Computed values

orthorhombic indium vanadate | PBE0 | calculated band gap Eg: 5.4 eV
CdZnNI [#160] | DFT-PBE | calculated band gap Eg: 0.0 eV
YNbPtZn [#6], +0.5% biaxial strain in the (001) plane | DFT-PBE | calculated band gap Eg: 0.0 eV
SnGeSi2O8 [#35], +1.6% biaxial strain in the (100) plane | HSE06@PBE | calculated band gap Eg: 4.0 eV
Ti2CN [#123], on the lattice of Zr2CN | DFT-PBE | calculated band gap Eg: 0.0 eV
Sn3Mo3C4Ge2 [#156] | r2SCAN+rVV10 | calculated band gap Eg: 0.0 eV
ordered Sn0.125Si0.875C [#6], +6.75% shear strain between [010] and [001] | DFT (LDA) | calculated band gap Eg: 1.5 eV
Al3AsSb2 [#8] | DFT-PBE | calculated band gap Eg: 0.8 eV
LiAgAu2I8 [#2] | DFT (LDA) (remark: doubtful: the gap is so narrow that the bands may be crossed or inverted) | calculated band gap Eg: 0.1 eV
hexagonal rubidium magnesium fluoride [#194] | PBE0@PBE | calculated band gap Eg: 10.1 eV
GaAlNP [P3m1], +2.4% uniaxial strain along [11-20] | revTPSS | calculated band gap Eg: 0.0 eV
ordered In0.5Al0.5N [#156] | hybrid DFT (HSE06) | calculated band gap Eg: 1.7 eV [experimental value: In0.5Al0.5N (alloy, wurtzite, P63mc): optical gap 2.56 eV (film, sputtered on sapphire, degenerate n-type 10^20-10^21 cm-3, Burstein-Moss shifted)]
Ba3SiSe [P3m1], on the lattice of Sr3SiSe | DFT (r2SCAN) | calculated band gap Eg: 0.5 eV
TaMoCSi [R3m], +1.6% biaxial strain in the (0001) plane, other dimensions held | MS2 | calculated band gap Eg: 0.0 eV
WTiSSe3 [P3m1], -4.5% biaxial strain in the (0001) plane, other dimensions held | GFN1-xTB (tight binding) (remark: doubtful: so small a gap may close between the k-points) | calculated band gap Eg: 0.0 eV
IrCo5 [#65] | DFT-PBEsol | calculated band gap Eg: 0.0 eV
Li2NbOsO6 [#146], +2.4% biaxial strain in the (0001) plane, other dimensions held | DFT (LDA) | calculated band gap Eg: 0.0 eV
BiSb3Se3Te3, sheet, +3% uniaxial strain in its plane, at right angles to a shortest lattice vector | DFT (r2SCAN) | calculated band gap Eg: 0.8 eV
Bi2SSeTe [#160], +1% biaxial strain in the (0001) plane | PBE0@PBE | calculated band gap Eg: 0.6 eV
costibite cobalt antimony sulfide [#31], at 7.5 GPa | LDA (VWN) | calculated band gap Eg: 0.0 eV [experimental value: CoSbS (Pbca) at ambient pressure: band gap 0.62 eV (single crystal, 10 K, absorption edge in optical conductivity)]
In2Ga3N5 [C2] | rSCAN | calculated band gap Eg: 1.1 eV [experimental value: In2Ga3N5 (alloy, P63mc): band gap 2.05 eV (film, optical transmission)]
Fe3Co3Ga2C [#99], at 4.5 GPa | DFT-PBEsol | calculated band gap Eg: 0.0 eV
ordered Zr0.5Ti0.5O2 [#31], +4.5% shear strain between [100] and [010] | DFT (r2SCAN) | calculated band gap Eg: 3.8 eV [experimental value: unstrained Zr0.5Ti0.5O2 (alloy, Pbcn): band gap 3.65 eV (diffuse reflectance at room temperature)]
TaNb3CrN5 [#160], at 4 GPa | DFT (r2SCAN) | calculated band gap Eg: 0.0 eV